Computed values

| formula | symmetry | case | theory | result | observed |
|---|---|---|---|---|---|
| TlInS | Cmcm, no. 63 | - | PBEsol | DOS near E_F (about ±0.2 eV) 0.196 states/eV per atom | - |
| Ni₅PdCu₂ | I4/mmm, no. 139 | - | PBEsol | polycrystalline transverse sound velocity 2.953 km/s; θ_D^el 440.1 K | - |
| CsGeTeS₂ | P1, no. 1 | - | HSE06 | calculated E_g 2.00 eV | - |
| B2 PdCu | Pm-3m | -1.5% biaxial strain in the (111) plane | LDA | V/N 12.4 Å^3/atom | unstrained PdCu (Pm-3m): volume 13.34 Å³/atom (diffraction) |
| CaHgSe₂ | R3̄m, no. 166 | - | PBEsol | calculated direct gap E_g,dir 0.852 eV | - |
| ordered NbAs₀.₂₅P₀.₇₅ | C2, no. 5 | +0.75% biaxial strain in the (001) plane | mBEEF | DOS near E_F (about ±0.2 eV) 0.116 states/eV per atom | - |
| Sc₄SnO₂Se | P6̄m2, no. 187 | - | r2SCAN | bulk resistivity at room temperature 45.3 μΩ-cm | - |
| Ta₂WNi | P4/mmm, no. 123 | - | LDA | lowest ω_opt(Γ) (< 0 if imaginary) 97.82 1/cm | - |